First-principles data

When an O atom (bonded to 2 Ga and 1 Zn; 2.71 Å from the defect) at interstitial H (charge -1; as H on metal; nearest metals In at 1.7 Å, Ga at 2.5 Å, Ga at 2.6 Å, Ga at 3.3 Å and Ga at 3.3 Å) in amorphous 2:2:1 indium-gallium-zinc oxide is calculated with LAK on r²SCAN geometries (remark: such values missed their lab check; a learned potential made the glass; the structure isn't a minimum in HSE06; usually not the lowest form at this charge), the ¹⁷O quadrupole coupling constant (C_Q) is 4.78 MHz.
We ran RPBE//r²SCAN+rVV10 on the removal of one surface atom as SiHBr2(g) on HBr adsorbed on clean Si(100)-p(2×2) with tilted dimers, 6.8 molecules nm⁻² (periodic surface cell, 1.18 nm² in area) (remark: not checked against measurements; a rebuilt layer, which a real surface needn't reach; an upper bound) and found that its removal energy of the most easily removed site found, with surface species providing any ligands is 1.72 eV.
When polar orthorhombic (Pca21) HfO2 with Ce on 6.25% of the cation sites (stress-free, one quasi-random Hf30Ce2O64 cell, uniform polarization reversal with oxygen crossing the cation planes, through Pbcm) is calculated with r²SCAN+rVV10 (remark: this method missed its lab check; real films switch at far lower fields), the ideal coercive field from the steepest point of the switching energy profile, forward is 17.2 MV/cm and the intrinsic E$_c$ from the steepest slope of the path (backward) is 17.2 MV/cm.
When incorporated water (one molecule, as H2O or two hydroxyls) in amorphous In-Ga-Zn-O with [In]:[Ga]:[Zn] = 3:1:1 (at a site beside a void where it rests at charge 0 as two hydroxyls, with O bonded to Zn at 2.04 Å, Zn at 2.08 Å, Zn at 2.12 Å, and O bonded to Ga at 2.10 Å, In at 2.12 Å, Zn at 2.12 Å, Fermi level at the conduction band minimum, against water vapour) is calculated with HISS (remark: a learned potential made the glass; not checked against measurements, and a related check on crystals missed; without dispersion; one site in one model), the ΔE$_f$ (charge 0) is -0.95 eV.
When the reaction Ir(C2H4)2Cp(g) + 5/4 CH3OH(g) → Ir(s) + 9/2 C2H4(g) + 5/4 CO(g) is calculated with rev-vdW-DF2 (remark: this method missed its lab check, putting depositions too far uphill), the electronic energy change of the reaction, ΔE is 1.78 eV, the Gibbs reaction energy at 200 °C, all gases at 1 bar each is -1.22 eV, the Gibbs reaction energy at 300 °C, all gases at 1 bar each is -1.78 eV and the Gibbs reaction energy at 400 °C, all gases at 1 bar each is -2.33 eV.
We ran DD-RSH-CAM on a substitutional iron impurity at the yttrium site in YAl$_3$N$_4$ (Cm) (atomically ordered alloy) (remark: less sure for a partly filled d or f shell; a charge may not be stable; the carriers may be the host's own; this method missed its lab check) and found that its charge-state transition level (3+/+) referenced to the VBM is 0.06 eV and its charge-state transition level (3+/+) under the CBM is 4.21 eV.
When the gas-phase ligand exchange TiF4 + Al(CH3)3 → Ti(CH3)F3 + Al(CH3)2F is calculated with PW6B95-D3(BJ)//ωB97X-D3(BJ) (remark: not checked against measurements), the Δ$_r$H(298 K) is -16.8 kJ/mol.
We ran TASK on Si on C's site near the interface of SiO2 on 4H-SiC(11-20) (2.0 Å into the 4H-SiC from interface 2, at a site bonded to 4 Si) (remark: one site in one model; the same calculation in HSE06 missed its lab check) and found that its Hubbard U of the defect level, U_eff, with q = 0 as the middle charge state is 2.98 eV.
When CH3N(C)CH2CNCH3 adsorbed on Ni(111) is calculated with rev-vdW-DF2, the adsorbate net charge from Bader charge analysis is -0.64 e, the Δφ on adsorption at 0.85 nm² per adsorbate is -1.81 eV and the top harmonic vibrational frequency of the adsorbed species is 3043 cm^-1.
When a substitutional bromine impurity at the arsenic site in ZB gallium arsenide (charge state +2, free-carrier scattering neglected, defect concentration 1 × 10²⁰ cm⁻³) is calculated with r²SCAN + T-matrix and Boltzmann transport (remark: this method missed its lab check on dopants that give free carriers; the defect's scattering is probably a little low), the lattice thermal conductivity reduction at 300 K is 42 % and the additional thermal resistivity at 300 K is 17 m K/kW.
We ran ωB97M-V/SMD//B3LYP-D4 on the aqueous oxidation of the Si-Si bond of Si(SiH3)2(OH)-SiH3 (a cluster model of silicon) by H2O2 (no further explicit waters, etchant at 1 mol/L, one-step oxidation) (remark: this method missed its lab check; a closed shell was kept, though an open one is lower; probably too high, as this functional overestimates saddles with a long O-O bond) and found that its electronic energy of the transition state relative to the separated reactants (2 Si-O bonds form, Si-Si breaks, O-O breaks and H transfer) is 107.7 kJ/mol.
Experimentally, NbB2 (P6/mmm) has an electron–phonon coupling constant of 0.36 (polycrystal, by McMillan's formula, McMillan formula from calorimetric Tc and Debye temperature). When AlB2-type niobium diboride is calculated with RPBE (remark: not checked against measurements), the electron-phonon mass enhancement parameter λ is 0.742, the transport e-ph coupling strength in the a direction, λ$_{tr}$,a is 0.710, the λ$_{tr}$ along the c axis is 0.752 and the logarithmically averaged phonon energy ħω_log is 30.0 meV.
When a freestanding (101)-oriented Hf$_{0.5}$Zr$_{0.5}$O$_2$ thin film 8 cation layers thick, cut from the ferroelectric orthorhombic Pca2_1 phase (P ∥ c, alt. Hf/Zr planes, F⁻ ads. on (+) face, H⁺ ads. on (−) face, 1 each per 37 Å²) is calculated with r²SCAN+rVV10 (remark: not checked against measurements), the ⟨d$_{bond}$⟩ in cation layer 7 from the P+ face is 2.134 angstrom and the ⟨d$_{bond}$⟩ in cation layer 8 from the P+ face is 2.071 angstrom.
We ran RPBE on r²SCAN geometries on the silicon interstitial in WC (tungsten carbide) (P$\bar{6}$m2) (remark: not checked against measurements) and found that its dissolution energy of Si, referenced to bulk Si is 5.57 eV.
When the (221) surface of Al3Sc (L12 structure, unreconstructed, vicinal to (111), lowest-energy edge termination in PBEsol at midway chemical potentials, whose least coordinated atom is Sc with 7 neighbours, with 0.33 more Sc atoms per period than the crystal and its terraces would have) is calculated with r²SCAN+rVV10 on rescaled PBEsol geometries (remark: not checked against measurements), the surface formation energy (chemical potentials midway between the pure elements' limits) is 1.67 J/m².
We ran ωB97M-V/SMD//B3LYP-D4 with 12 explicit outer waters and a learned potential's vibrations on the aqueous conversion of [WO3(C2H4NO2)(OH)]²⁻ (octahedral, singlet, ligand bound by 1 amine N and 1 carboxyl O) to [WO2(C2H4NO2)(OH)3]²⁻ (octahedral, singlet, ligand bound by 1 amine N) (balanced by liquid water; ligand, in any protonation state: glycinate) (remark: not checked against measurements; unsure by about 10 kJ/mol) and found that its standard Gibbs free energy change at 25 °C is 26.0 kJ/mol.
When the polar dissociation of an isolated Cr(CO)$_3$ molecule to Cr(CO)$_2$⁻ and CO⁺ by electron impact is calculated with PBE0-D3(BJ)//ωB97X-D3(BJ) (remark: not checked against measurements; a ground state's spin is unsure), the E$_{th}$ (thermochemical, 0 K) is 14.49 eV.
When the Fe_Li defect at the (11$\bar{2}$0) 180° domain wall in R3c LiNbO$_3$ (Y domain wall, defect in charge state +2 at fractional (0.25, 0.25, 0.25) of the non-polar rhombohedral parent cell, 82 Å² of wall area per defect) is calculated with r²SCAN on r²SCAN+rVV10 geometries (remark: not checked against measurements), the domain-wall propagation barrier in the absence of the defect, at equal wall area is 0.213 eV.
We ran scalar-relativistic Hartree-Fock on an isolated pair of neutral Al and Tc atoms (lowest electronic state found, spin-unrestricted) (remark: unlike r2SCAN's) and found that its net number of unpaired spins at a separation of 0.4 Å is 2, its net number of unpaired spins at a separation of 0.8 Å is 2, its net number of unpaired spins at a separation of 1.3 Å is 4 and its net number of unpaired spins at a separation of 1.4 Å is 4.
When the reaction Ru(EtCp)2 → C14H17Ru* + H* (by C-H scission; Ru(EtCp)2 = bis(ethylcyclopentadienyl)ruthenium) at a full inhibitor layer of acetylacetone (enol) (bound by Hacac → C5H7O2* + ½ H2; 2.7 per nm²), less one molecule per cell, on Co(0001) (clean surface) (1.47 nm² of surface per supercell) is calculated with optB88-vdW//r²SCAN+rVV10 (remark: not checked against measurements; the inhibitors move aside, over an unknown barrier), the reaction energy from the separated reactants to the adsorbed products is -0.74 eV.
We ran r²SCAN ΔSCF on an In atom (neighbours O at 2.02, 2.07, 2.12, 2.22 and 2.25 Å; nearest metal Ga at 3.07 Å; 2.33 Å from the defect) at an O vacancy (charge +2; the missing O was bonded to 3 In and 1 Zn; nearest metals In at 2.2 Å, In at 2.3 Å, In at 2.6 Å, Zn at 2.7 Å and Ga at 3.1 Å) in non-crystalline InGaZnO$_4$ formed by cooling at 3 kelvin per picosecond (remark: not checked against measurements; a learned potential made the glass; without the cell's charged background, about 0.2 eV higher per unit of positive charge) and found that its In 3d binding energy relative to the average for indium in the defect-free film is 0.23 eV.
We ran r²SCAN+rVV10 on the clean InP(110) surface after uptake of 1.4 Cl atoms/nm² (periodic surface cell, 1.47 nm² in area) and found that its average Bader charge, before surface modification, on surface P atoms that receive 1 added Cl is -0.82 e, its final-state mean Bader charge of surface phosphorus bonded to 1 added Cl is -0.12 e, its average backbond length to In before the modification for surface P bound to 1 of the added Cl (intact backbonds only) is 2.528 angstrom and its average backbond length to In after the modification for surface P bound to 1 of the added Cl (intact backbonds only) is 2.597 angstrom.
We ran r²SCAN-D4//ωB97X-D3(BJ) on OH⁻ formation via Bi atom loss upon electron attachment to gas-phase Bi(OH) (remark: not checked against measurements) and found that its E$_{th}$ (thermochemical, 0 K) is 1.12 eV.
When the ionizing electron–Mo(NH$_3$) collision yielding NH$_3$⁺ + Mo + 2e in the gas phase is calculated with CCSD(T)//ωB97X-D3(BJ) (remark: not checked against measurements; a ground state's spin is unsure), the E$_{th}$ (thermochemical, 0 K) is 10.36 eV.